hexagonal Cd3SeTe2 in P63mc
functional: WC
mean atomic volume: 32.0 A^3/atom

monoclinic CuCdAlSe3 in Cm
functional: PBEsol
mean atomic volume: 23.4 A^3/atom

Pb2Hg2S3Se in R-3m
functional: PET-OMAD-S (machine-learned potential)
mean atomic volume: 23.4 A^3/atom

AgNa2BiBr6 in R3
functional: PBEsol
mean atomic volume: 29.9 A^3/atom

RaAuSeF in P4/nmm
functional: HSE06
mean atomic volume: 23.5 A^3/atom

K2YO6I in Fm-3m
functional: r2SCAN
mean atomic volume: 13.9 A^3/atom

ceria (CeO2) in Fm-3m, +1% biaxial strain in the (001) plane
functional: LAK
mean atomic volume: 14.0 A^3/atom
experimental value: unstrained CeO2 (Fm-3m): volume 13.20 Å³/atom (diffraction)

tetragonal ordered Sr0.5Ca0.5Te3 in P-4
functional: PBEsol
mean atomic volume: 30.4 A^3/atom

trigonal Se in P3121, -1.5% biaxial strain in the (10-10) plane
functional: r2SCAN+D4
mean atomic volume: 27.4 A^3/atom
experimental value: unstrained Se (P3121): volume 26.10 Å³/atom (diffraction)

SbGa2NAs2 in Imm2
functional: HSE06
mean atomic volume: 20.7 A^3/atom

tetragonal BeZn3Te4 in I-42m, -2% biaxial strain in the (001) plane
functional: PBEsol
mean atomic volume: 25.8 A^3/atom

Cr5Cu in Cmmm
functional: PBEsol
mean atomic volume: 11.2 A^3/atom

monoclinic Sn2HfGeAs4 in Cm
functional: r2SCAN
mean atomic volume: 29.2 A^3/atom

orthorhombic ordered Sn0.25Ge0.75O2 in Immm
functional: r2SCAN
mean atomic volume: 10.0 A^3/atom

Y3Fe2In in P4/mmm
functional: r2SCAN
remark: doubtful: it relaxed to a cell whose proportions differ from the given one's by over 8%
mean atomic volume: 23.1 A^3/atom

tetragonal ordered Mg0.75Zn0.25O in I4/mmm
functional: PBEsol
mean atomic volume: 9.4 A^3/atom